According to r²SCAN, Reuss's bound at 300 K, MAB phase Mn2AlB2 [Cmmm] has a B_R (300 K, r2SCAN) of 121.7 GPa. According to r²SCAN, Reuss's bound at 300 K, ScMg₂Al [P4mm] has a B_R (300 K, r2SCAN) of 49.5 GPa. Measurements on Zn3V2O8 (Cmce) find a bulk modulus of 120 GPa (orthorhombic ambient phase, 300 K, high-pressure synchrotron powder XRD). According to r²SCAN, Reuss's bound at 300 K, α-trizinc divanadate has a B_R (300 K, r2SCAN) of 123.3 GPa. According to r²SCAN, Reuss's bound at 300 K, TaPd₂ [Immm] has a B_R (300 K, r2SCAN) of 211.9 GPa. According to r²SCAN, Reuss's bound at 300 K, YNiGe [Pnma] has a B_R (300 K, r2SCAN) of 105.5 GPa. At the r²SCAN+rVV10, Reuss's bound at 300 K level, Ba₂Zn₂Sb₃ [C2/m] shows a B_R (300 K, r2SCAN) of 38.9 GPa. At the r²SCAN, Reuss's bound at 300 K level, Cr₄SiSe₈ [F4̄3m] shows a B_R (300 K, r2SCAN) of 53.5 GPa. According to r²SCAN, Reuss's bound at 300 K, La₄CoNi [Pmc2₁] has a B_R (300 K, r2SCAN) of 37.8 GPa. According to r²SCAN, Reuss's bound at 300 K, CaRh₅As₂ [Immm] has a B_R (300 K, r2SCAN) of 152.7 GPa. At the r²SCAN, Reuss's bound at 300 K level, Cu₄TiTe₄ [I4̄2m] shows a B_R (300 K, r2SCAN) of 53.0 GPa. According to r²SCAN, Reuss's bound at 300 K, Sc₃Te₄ [I4/mmm] has a B_R (300 K, r2SCAN) of 52.5 GPa. According to r²SCAN, Reuss's bound at 300 K, G-phase Zr₆Co₁₆Ge₇ has a B_R (300 K, r2SCAN) of 164.4 GPa. At the r²SCAN, Reuss's bound at 300 K level, Y₃Ni₄Ga₄ [Immm] shows a B_R (300 K, r2SCAN) of 102.7 GPa. According to r²SCAN, Reuss's bound at 300 K, Sc₂CdN [Cmcm] has a B_R (300 K, r2SCAN) of 96.0 GPa. According to r²SCAN, Reuss's bound at 300 K, MgHgSi₂As₄ [I4̄] has a B_R (300 K, r2SCAN) of 65.0 GPa. At the r²SCAN, Reuss's bound at 300 K level, MgAl₂Si₂ [P3̄m1] shows a B_R (300 K, r2SCAN) of 64.3 GPa. As measured, Bi2O3 (P21/c) has a bulk modulus of 85.4 GPa (alpha, monoclinic, powder, 300 K, high-pressure synchrotron XRD). According to r²SCAN+rVV10, Reuss's bound at 300 K, alpha-Bi2O3 [P21/c] has a B_R (300 K, r2SCAN) of 58.2 GPa. At the r²SCAN, Reuss's bound at 300 K level, Ti₂Si₂O₇ [C2/m] shows a B_R (300 K, r2SCAN) of 154.1 GPa. At the r²SCAN, Reuss's bound at 300 K level, CdAl₄As₄S [R3m] shows a B_R (300 K, r2SCAN) of 71.0 GPa. According to r²SCAN, Reuss's bound at 300 K, SrNb2O4 [Pbcm] has a B_R (300 K, r2SCAN) of 153.5 GPa. At the r²SCAN, Reuss's bound at 300 K level, Sc₂TiN₃ [I4/mmm] shows a B_R (300 K, r2SCAN) of 224.0 GPa. According to r²SCAN, Reuss's bound at 300 K, TmTa₂N₄ [Cmcm] has a B_R (300 K, r2SCAN) of 264.9 GPa. According to r²SCAN, Reuss's bound at 300 K, Ca₆TiO₈ [Fm3̄m] has a B_R (300 K, r2SCAN) of 109.5 GPa. At the r²SCAN, Reuss's bound at 300 K level, Pd₅Al₆ [P3̄m1] shows a B_R (300 K, r2SCAN) of 145.0 GPa.